Computed values

Formula & Symmetry & Case & Theory & Remark & Result & experiment \\
\hline
Zr$_{2}$AuScO$_{6}$ & No. 121 & on the lattice of ScAgZr2O6 & RPBE & - & calculated smallest direct gap 1.000 eV & - \\
Cr$_{2}$OTeCl$_{2}$ & No. 25 & - & rev-vdW-DF2 & - & density of states within about 0.2 eV of the Fermi level 0.598 states/eV per atom; spin polarisation near the Fermi level 90.87 %; largest spin moment on one atom 3.557 μB & - \\
Zr10Al3P3 & P-62m & - & DFT (r2SCAN) & - & density of states within about 0.4 eV of the Fermi level 0.517 states/eV per atom & - \\
1T-NbTe$_{2}$ & No. 164 & - & optB88-vdW & without LO-TO splitting & top optical phonon 245 cm⁻¹ & NbTe2 (monoclinic distorted 1T, C2/m): highest zone-centre phonon = 254.1 cm⁻¹ (Raman spectroscopy) \\
ZnMg$_{5}$S$_{6}$ & No. 12 & +2% uniaxial strain along [100], other dimensions held & HSE06@PBE & - & calculated smallest direct gap 3.092 eV & - \\
NbTaP$_{2}$ & No. 44 & -2.4% biaxial strain in the (010) plane & DFT (PBE) & - & lowest optical phonon at the zone centre (negative if imaginary) 166.4 cm⁻¹ & - \\
NiTi$_{3}$Si$_{8}$ & No. 221 & - & MACE-MPA-0 (machine-learned potential) & - & lowest optical phonon at the zone centre (negative if imaginary) -120.8 cm⁻¹ & - \\
MgCsCl$_{3}$ & No. 166 & - & DFT (PBE) & - & hole mass (harmonic mean over directions) 1.686 m_e & - \\